Calculated properties

At the r2SCAN meta-GGA level, the (001) surface of Mg15Hf16OsN32 (space group P-4m2) shows a surface energy σ of 1.40 J m-2. At the r2SCAN meta-GGA level, GdGe39SbTe8Se31 (space group P1, No. 1) shows a volume per atom of 25.9 Å3/atom. According to HSE06 hybrid DFT, Nb4Zr4Ba4Rb3CsO24 (space group P-43m, No. 215) has a calculated band-gap energy of 3.68 eV. At the r2SCAN+rVV10 level, LiIr4Al3 (space group I4/mmm) shows a bulk modulus of 233 GPa. According to HSE06, as a correction to r2SCAN+U+rVV10, the (0001) facet of Re2MnNi4As4TeO26 (space group P3, No. 143) has a HSE06 ionization potential of 9.95 eV and an EA (HSE06, most stable surface) of 6.39 eV. According to HSE06 hybrid DFT, SnZn2SiN4 (space group Pmn2_1, No. 31) has an assured electron DOS mass mde calculated with the HSE06 hybrid functional of 0.25 m_0 and a smallest HSE06 direct gap between the first and second conduction bands near the band edge (up to 5 eV) of 1.95 eV. At the r2SCAN meta-GGA level, Pd2Zr2Sc (space group I4/mmm, No. 139) shows a formation energy ΔEcp relative to the most competing phases of 6 meV atom⁻¹ and a density of states at the Fermi level of 0.60 per eV per atom. According to r2SCAN meta-GGA, InNb2B (space group Cmcm, No. 63) has a calculated band-gap energy of 0.00 eV. At the r2SCAN+U level, WTiO5 (space group C2/m, No. 12) shows a G of 58 GPa and a Young's modulus of 155 GPa. At the r2SCAN meta-GGA level, Cu3Pt3Ru4Ir2O24 (space group P2) shows a bulk modulus of 214 GPa. At the r2SCAN+rVV10 level, SrO2 (space group I4/mmm) shows a D_calc of 4.83 g/cm³, a formation energy ΔEcp relative to the most competing phases of -113 meV atom⁻¹ and an energy of cohesion of 4.71 eV/atom. Measurements on it find a density of 4.78 g/cm³ (tetragonal, 298 K). According to r2SCAN meta-GGA, K2ZnSiSe4 (space group I-42m) has a volume per atom of 25.9 Å3/atom. According to r2SCAN meta-GGA, ZrHf3O8 (space group I-42m, No. 121) has a D_calc of 9.37 g/cm³, a formation energy ΔEcp relative to the most competing phases of 43 meV atom⁻¹ and an energy of cohesion of 7.70 eV/atom. According to a fit to the RPA's screening (on r2SCAN's bands), TlAlO2 (space group R32) has a screening parameter μ of 1.28 Å⁻¹. According to r2SCAN meta-GGA, HgAg2SiS4 (space group I-42m, No. 121) has a net magnetic moment μ of 0.00 μB per atom. At the HSE06 hybrid DFT level, CoMoB (space group Pnma, No. 62) shows a calculated band-gap energy of 0.00 eV. At the r2SCAN meta-GGA level, Hf3CsN4 (space group R-3m, No. 166) shows an enthalpy of formation of -1.55 eV/atom. According to HSE06 hybrid DFT, Na2GeSe3 (space group Cmc2_1, No. 36) has a calculated band-gap energy of 2.64 eV. In the lab, Na2GeSe3 (P21/c) shows a band gap of 2.6 eV (absorption edge in optical transmission). At the HSE06 hybrid DFT level, AlNaO2 (space group Cm, No. 8) shows a calculated band-gap energy of 4.53 eV. According to r2SCAN meta-GGA, the (131) facet of RuTiAgO6 (space group Cmmm, No. 65) has a surface energy σ of 0.54 J m-2. According to HSE06 hybrid DFT, In3AlN4 (space group I-42m) has a calculated band-gap energy of 1.51 eV. According to the study of adsorption in HSE06+D4 (starting from r2SCAN's structures), the (10-14) surface of RhBO3 (space group R-3c) (slab: large) has an adsorption energy E_ads of OH calculated using HSE06 with the D4 dispersion correction of 0.50 eV. At the r2SCAN+rVV10 level, GeP3 (space group R-3m, No. 166) shows a G of 41 GPa and a Young's modulus of 99 GPa. According to r2SCAN meta-GGA, CaBiO5P (space group P2_1/c, No. 14) has a calculated band-gap energy of 4.58 eV. According to r2SCAN+rVV10, Cd2TlNaTe4 (space group I-42m, No. 121) has a net magnetic moment μ of 0.00 μB per atom. According to r2SCAN meta-GGA, SiC (space group P4_2/mnm, No. 136) has an average electron effective mass of 0.37 m_0. Experimentally, SiC (α, P63mc) has an electron mass of 0.62 m_e (weighted average over directions). According to HSE06 hybrid DFT, Ga2MgSiN4 (space group I-42m, No. 121) has a calculated Eg^dir of 4.37 eV. At the r2SCAN meta-GGA level, the (20-3) surface of Mg6Sn10IrSbO30 (space group Cm) (remark: may be polar) shows a surface energy σ of 1.20 J m-2. At the r2SCAN+rVV10 level, the (102) facet of SbTe5 (space group P2/m, No. 10) (remark: perhaps lowered by a distortion) shows a surface energy σ of 0.33 J m-2. According to r2SCAN meta-GGA, Pd7AgO12 (space group P2/m, No. 10) has a G of 65 GPa and a Young's modulus of 177 GPa. At the HSE06 hybrid DFT level, VPaSiO7 (space group P2_13, No. 198) shows a calculated Eg^dir of 4.63 eV. At the r2SCAN, with faces that PET-OMat relaxed and DFT didn't level, Sn4Au3U3 (space group I-43d, No. 220) (face: (1 0 0)) shows an E_f of a 5 nm particle (ML-relaxed slabs, no DFT relaxation) of -0.232 eV/atom.